We ran GGA-PBEsol on tetragonal Ta<sub>5</sub>Ti<sub>2</sub>Ru<sub>7</sub> (space group No. 123) and found that its lattice constant a is 3.044 Å, its cell length c is 22.82 Å, its ρ<sub>calc</sub> is 13.41 g/cm3, its ⟨d<sub>NN</sub>⟩ is 2.674 Å, its shortest center-to-vertex distance in the Ta coordination polyhedron is 2.664 Å and its longest Ta bond length in the first coordination shell is 3.378 Å. When rhombohedral In<sub>2</sub>GaAl<sub>2</sub>Sb<sub>5</sub> (space group No. 160) is calculated with PET-MAD-S 1.6 (machine-learned potential), the B<sub>0</sub> is 46 GPa. When orthorhombic AuZn<sub>2</sub>Sn<sub>2</sub> (space group No. 37) (+1.5% uniaxial strain along [010]) is calculated with GGA-PBE, the lattice constant a is 6.046 Å, the unit-cell parameter b is 12.07 Å, the cell length c is 6.068 Å, the ρ<sub>calc</sub> is 8.474 g/cm3, the ⟨d<sub>NN</sub>⟩ is 2.750 Å and the shortest center-to-vertex distance in the Au coordination polyhedron is 2.712 Å. When Mg2STe (space group P4/mmm) (at 2 GPa) is calculated with r²SCAN, the lattice constant a is 3.942 Å, the cell length c is 5.531 Å, the ρ<sub>calc</sub> is 4.024 g/cm3, the ⟨d<sub>NN</sub>⟩ is 2.765 Å, the shortest center-to-vertex distance in the Te coordination polyhedron is 2.765 Å and the longest Te bond length in the first coordination shell is 2.787 Å. We ran GGA-PBEsol on orthorhombic ZrNbCrN<sub>3</sub> (space group No. 44) and found that its average DOS within approximately ±0.2 eV of the Fermi level is 0.456 states/eV per atom, its near-E<sub>F</sub> spin polarization is 6.53 % and its highest spin moment of any atom is 2.285 μ_B. We ran RPBE+D3 on hexagonal ordered CuTe<sub>0.5</sub>Se<sub>0.5</sub> (space group No. 187) (-3% biaxial strain in the (0001) plane) and found that its volume is 18.7 Å3/atom. We ran GGA-PBE on cubic MgMn<sub>2</sub>Se<sub>4</sub> (space group No. 227) (spins alternating (001) planes) and found that its average DOS within approximately ±0.4 eV of the Fermi level is 0.517 states/eV per atom and its highest spin moment of any atom is 3.254 μ_B. We ran SevenNet-l3i5 (machine-learned potential) on cubic CdZnAl<sub>4</sub>O<sub>8</sub> (space group No. 216) and found that its polycrystalline longitudinal elastic wave velocity v<sub>l</sub> is 7.721 km s⁻¹, its polycrystalline shear wave velocity is 3.970 km s⁻¹ and its Θ<sub>D</sub> (elastic) is 607.8 K. When tetragonal PZT 50/50 (space group No. 124) is calculated with LDA+U, the hole effective mass (harmonic mean over directions) is 0.480 mₑ. When CuPt-ordered Ga2PAs (space group R3m) is calculated with PW91 (remark: without LO-TO splitting), the highest optical phonon frequency at Γ is 345 cm^-1. We ran WC on Au3Fe (space group C2/m) and found that its magnetic moment per atom is 0.76 Bohr magnetons per atom. As measured, Au3Fe (alloy, Fm-3m) has a saturation moment per atom of 0.725 μB. When spinel Sc<sub>2</sub>ZnO<sub>4</sub> is calculated with GGA-PBE, the formation energy is -2.92 eV/atom.